With PBE, we obtain for GeSi7 in P-4m2, no. 115 ((001) biaxial strain, ε = -2%) a relative change in the (001) interplanar spacing of 1.477 %.

Calculations on a 2D slab of W2Mo2S7Se (+1% in-plane biaxial strain) with Stillinger-Weber (force field) yield an elastic strain energy of 2.507 meV atom⁻¹ and an avg. in-plane σ2D (tension > 0) of 1.371 N/m.

With LDA, we obtain for NiPS3 in C2/m (-1% biaxial strain in the (001) plane) (remark: doubtful: the gap is so narrow that the bands may be crossed or inverted) a calculated Eg (direct) of 0.366 eV. Experiment gives unstrained NiPS3 (monoclinic, C2/m) a band gap of 1.6 eV (approximate).

Calculations on HfZrO4 (hafnium zirconium oxide) in P-4m2, no. 115 with SevenNet-l3i5 (machine-learned potential) yield an E_form of -3.4 eV/atom.

With optB86b-vdW, we obtain for 2H-SiC an E_form of -0.3 eV/atom. In experiments on SiC (phase not stated), the formation enthalpy is -65.3 kJ/mol (298 K).

With optB88-vdW, we obtain for V2O5 in Pmmn (on the lattice of Ta2O5) a calculated energy band gap of 0.9 eV. As measured, unstrained V2O5 (Pmmn) has a band gap of 2.23 eV.

Calculations on Pd8Pb3Si (palladium lead silicide) in P-6m2, no. 187 (under 8 GPa) with r²SCAN yield an average volume per atom of 16 Å³ per atom.

With EAM (force field), we obtain for FePdNi6 intermetallic in P4/mmm, no. 123 a bulk modulus of 159 GPa.

Calculations on Be2NiZnAl2 intermetallic in Pm, no. 6 with PBE yield a calculated energy band gap of 0.0 eV.

Calculations on Mg3Zn3S5Se in P3m1, no. 156 with PBEsol (remark: doubtful: the gap is so narrow that the bands may be inverted) yield a hole conductivity effective mass (directional harmonic mean) of 0.479 m_e.

With PBEsol, we obtain for ZnBa2Ca2Pd3O8 in P4/mmm, no. 123 an E_form of -1.7 eV/atom.

Calculations on HfSiC2 in R3m (+2% biaxial strain in the (0001) plane) with PBEsol yield an elastic strain energy of 10.40 meV atom⁻¹ and a mean in-plane normal stress in the tension-positive convention of 6.237 GPa.

With non-SCC DFTB (tight binding), we obtain for α-cristobalite SiO2 (uniaxially strained by +2% along [110], zero transverse strain) an elastic strain energy of 1.114 meV atom⁻¹ and a longitudinal stress in uniaxial tension (+) or compression (−) of 1.330 GPa.

With PBE+U, we obtain for CdCoO3 (cadmium cobalt oxide) in P4/mmm, no. 123 (under 8 GPa) a magnetic moment per atom of 0.5 Bohr magnetons per atom.

With MACE-MPA-0 (machine-learned potential), we obtain for Sc2CO in R-3m, no. 166 ((0001) biaxial strain, ε = -0.8%) an average volume per atom of 12 Å³ per atom.

Calculations on Ta2O5 in Pmmn (+3% biaxial strain in the (100) plane, other dimensions held) with PW91 yield an electron band mass of 0.52 m_e.

With rVV10, we obtain for GaInNAs in R3m, no. 160 (under 1 GPa) an average volume per atom of 19 Å³ per atom.

Calculations on Ga2SeS in R3m, no. 160 ([1-100], [0001] shear strain component = +3.38%) with LDA (VWN) yield a hole conductivity effective mass (directional harmonic mean) of 0.264 m_e.

Calculations on Li16TaNbP8O in R3, no. 146 ((0001) biaxial strain, ε = +1%) with PBEsol yield an average volume per atom of 16 Å³ per atom.

Calculations on MgCdZn2S4 (magnesium cadmium zinc sulfide) in P3m1, no. 156 with mBJ yield a hole conductivity effective mass (directional harmonic mean) of 0.793 m_e.

Calculations on NaCl-type KI (uniaxial [110] strain of -1%) with PBEsol (remark: without LO-TO splitting) yield a highest optical phonon frequency at Γ of 101 cm^-1. In the lab, KI (Fm-3m) shows a highest zone-centre phonon of 101 cm⁻¹ (film, far-infrared transmission).

Calculations on RbBr (rubidium bromide) in Pm-3m, no. 221 with LDA yield an average volume per atom of 31 Å³ per atom. As measured, RbBr (Fm-3m) has a volume of 40.65 Å³/atom (diffraction).

With PET-MAD-S 1.6 (machine-learned potential), we obtain for LaYAl2O6 (lanthanum yttrium aluminum oxide) in R32, no. 155 ((0001) biaxial strain, ε = +1%) an average volume per atom of 11 Å³ per atom.

Calculations on PdAu7 intermetallic in Cmmm, no. 65 (uniaxially strained by -3% along [100], zero transverse strain) with PBEsol yield a density of states N(E) averaged over approximately EF ± 0.2 eV of 0.318 states/eV per atom and a longitudinal stress in uniaxial tension (+) or compression (−) of -7.665 GPa.